First-principles data

GGA-PBEsol predicts that tetragonal HgP2 in I4122, no. 98 (remark: without LO-TO splitting) has a highest-frequency Γ mode without LO–TO splitting of 449 cm⁻¹. GGA-PBEsol gives monoclinic MoAs2 in C2/m, no. 12 (at p = 10 GPa) a cell volume per atom of 15.7 Å³/atom. Measurements on MoAs2 (C2) at ambient pressure find a volume of 16.77 Å³/atom (diffraction). LAK predicts that WPt2 in Immm (at 8 GPa) has a cell volume per atom of 15.1 Å³/atom. r2SCAN meta-GGA gives rhombohedral VMnF6 in R-3, no. 148 (remark: not the ground state; doubtful: the run may have ended in a false, metastable or unconverged electronic or spin state; without LO-TO splitting) a highest-frequency Γ mode without LO–TO splitting of 600 cm⁻¹. PET-OMat-S (machine-learned potential) predicts that trigonal Li2ZrP2 in P-3m1, no. 164 has a G_VRH of 45.89 GPa, a Young's modulus E in the Hill approximation of 111.9 GPa, a second-order elastic constant C11 of 139.2 GPa, a second-order elastic constant C12 of 36.86 GPa, a second-order elastic constant C13 of 38.37 GPa and a second-order elastic constant C33 of 98.78 GPa. PET-OMAD-S (machine-learned potential) gives hexagonal ZrLiSi in P-6m2, no. 187 a minimum optical phonon frequency ω_min at the Γ point (imaginary modes negative) of 149.0 cm⁻¹. HSE06 hybrid DFT predicts that trigonal TlSnGaF6 in P3, no. 143 (remark: doubtful: it includes the strain energy of another functional's geometry) has a ΔH_f of -2.39 eV atom⁻¹. optB86b-vdW predicts that orthorhombic Pb2Sn2Se2STe in Pmmm, no. 47 has a ΔH_f of -0.50 eV atom⁻¹. PET-OMat-S (machine-learned potential) gives GaAlN2 in I-42d (-2.25% biaxial strain in the (001) plane) a strain energy of 10.36 meV/atom and a half-trace of the in-plane stress tensor (compression negative) of -6.772 GPa. r2SCAN meta-GGA predicts that orthorhombic Cd2PtAg in Pmmm, no. 47 (with the lattice vectors of Mg2PtAg) has a N(E) within ~0.2 eV of E_F of 0.290 states/eV per atom and a Fermi velocity averaged over the Fermi surface of 10.19 10⁵ m/s. HSE06 hybrid DFT gives hexagonal YPt2Al in P63/mmc, no. 194 (remark: doubtful: it includes the strain energy of another functional's geometry) a ΔH_f of -1.34 eV atom⁻¹. GGA-PBEsol predicts that tetragonal Ta3W2Mo in P4/mmm, no. 123 has a second-order elastic constant C33 of 386.3 GPa, a second-order elastic constant C44 of 68.36 GPa, an isotropically averaged Drude plasma energy of 7.901 eV, a free-carrier plasma energy in the ab plane of 8.100 eV, a free-carrier plasma energy in the c direction of 7.487 eV and a direction-averaged ρλ of 6.798 10⁻¹⁶ Ω m². GGA-PBEsol gives triclinic Mg2ZnCd3Se4Te2 in P1, no. 1 a ρ_calc of 4.982 g cm⁻³, a mean nearest-neighbor separation of 2.564 angstrom, a lattice parameter a of 7.452 angstrom, a length of lattice vector b of 7.465 angstrom, a unit-cell edge length c of 7.473 angstrom and an average nearest-neighbor distance around Zn (CN = 4) of 2.543 angstrom. GGA-PBEsol predicts that K3Na6As2P in Immm (+1.5% biaxial strain in the (010) plane) has a strain energy of 1.349 meV/atom and a half-trace of the in-plane stress tensor (compression negative) of 0.587 GPa. r2SCAN meta-GGA predicts that rhombohedral La2O3 in R-3c, no. 167 has a cell volume per atom of 17.6 Å³/atom. As measured, La2O3 (Ia-3) has a volume of 18.62 Å³/atom (diffraction). GGA-PBEsol predicts that hexagonal MoPd3 in P63/mmc, no. 194 has a bulk modulus of 238 GPa.